DFT results

At the r2SCAN level, Na2BaSrB2O6 (No. 8) shows a mean atomic volume of 12.8 A^3/atom.

According to PET-MAD-S 1.6 (machine-learned potential), Ag3InGa2Se6 (No. 82) has a mean atomic volume of 25.9 A^3/atom.

At the MACE-MPA-0 (machine-learned potential) level, Hf2TiO5 (No. 36) (at p = 6 GPa) shows a mean atomic volume of 12.8 A^3/atom.

At the r2SCAN level, LaMnSiN (No. 129) (alternating spin-up and spin-down (001) planes) shows a mean atomic volume of 15.9 A^3/atom.

At the PBEsol level, TaPd (No. 129) (under uniaxial strain of -1% in the [100] direction) shows a mean atomic volume of 16.1 A^3/atom.

According to PBEsol, Y2SiCrO8 (No. 82) (at p = 6 GPa) has a mean atomic volume of 10.8 A^3/atom.

Experimentally, Ni3Sn (Pm-3m) has a volume of 13.03 Å³/atom (diffraction). According to TM, Cu3Au-type Ni3Sn has a mean atomic volume of 12.4 A^3/atom.

In the lab, unstrained CuAlO2 (R-3m) shows a volume of 10.04 Å³/atom (diffraction). At the LDA level, delafossite CuAlO2 (R-3m) (-2% uniaxial strain along [0001]) shows a mean atomic volume of 9.6 A^3/atom.

According to PET-OMat-S (machine-learned potential), Cd2Hg3ZnS6 (No. 8) (at p = 4 GPa) has a mean atomic volume of 23.9 A^3/atom.

At the PET-OMat-S (machine-learned potential) level, hafnium tin carbide MAX phase shows a mean atomic volume of 17.5 A^3/atom.

According to HSE06, CdMn3Se2Te2 (No. 160) (remark: not the ground state) has a mean atomic volume of 30.2 A^3/atom.

At the PET-OMAD-S (machine-learned potential) level, Zn4SiGe3As8 (C2) shows a mean atomic volume of 22.3 A^3/atom.

At the r2SCAN level, Ba3SrMg2Si4O14 (No. 8) (under uniaxial strain of +2% in the [010] direction) shows a mean atomic volume of 15.0 A^3/atom.

At the MACE-MPA-0 (machine-learned potential) level, KLiNb2S6 (No. 146) ((10-10) in-plane biaxial strain of +1%) shows a mean atomic volume of 26.2 A^3/atom.

According to MACE-MPA-0 (machine-learned potential), MgCd3Hf4N8 (No. 5) has a mean atomic volume of 15.4 A^3/atom.

According to EAM (force field), Pd2Pb (No. 194) has a mean atomic volume of 19.5 A^3/atom.

At the r²SCAN+rVV10 level, ReTe2 (P63/mmc) shows a mean atomic volume of 26.4 A^3/atom.

According to PET-MAD-S 1.6+D3(BJ) (machine-learned potential), Cu4Cd2Ge2SeSTe6 (No. 8) ((001) in-plane biaxial strain of +1.5%) has a mean atomic volume of 26.7 A^3/atom.

According to PET-OMAD-S+D3(BJ) (machine-learned potential), C18H10S4 (No. 2) has a mean atomic volume of 11.3 A^3/atom.

According to PBEsol, In2Se (P63/mmc) has a mean atomic volume of 26.8 A^3/atom.

At the r²SCAN+SOC level, YAu2Al2 (I4/mmm) shows a mean atomic volume of 19.5 A^3/atom.

According to HSE06, Li4SnSiS6 (No. 1) has a mean atomic volume of 20.8 A^3/atom.

At the MACE-MPA-0 (machine-learned potential) level, Zr3Ta4C7 (R3m) (-4.5% biaxial strain in the (0001) plane) shows a mean atomic volume of 11.2 A^3/atom.

At the PBEsol level, Sc4Fe (No. 87) (under uniaxial strain of +1.5% in the [001] direction) shows a mean atomic volume of 20.2 A^3/atom.

At the PBEsol level, MgCd5S3Te3 (No. 156) shows a mean atomic volume of 29.1 A^3/atom.

At the SevenNet-0 (machine-learned potential) level, LaSn2TaO6 (No. 225) shows a mean atomic volume of 16.3 A^3/atom.

According to HSE12s, Nb2Rh2GaBi (No. 122) has a mean atomic volume of 18.8 A^3/atom.

According to PBEsol, Zr2PbB (R-3m) has a mean atomic volume of 19.3 A^3/atom.

At the PBEsol level, Pb2SnS3 (P-3m1) shows a mean atomic volume of 25.0 A^3/atom.

At the MACE-MPA-0 (machine-learned potential) level, CrIr2 (No. 12) shows a mean atomic volume of 13.5 A^3/atom.

At the MACE-MPA-0 (machine-learned potential) level, Y2ScGaN4 (No. 47) shows a mean atomic volume of 13.0 A^3/atom.

According to LDA, Ga2Al2N3P (Cm) has a mean atomic volume of 12.7 A^3/atom.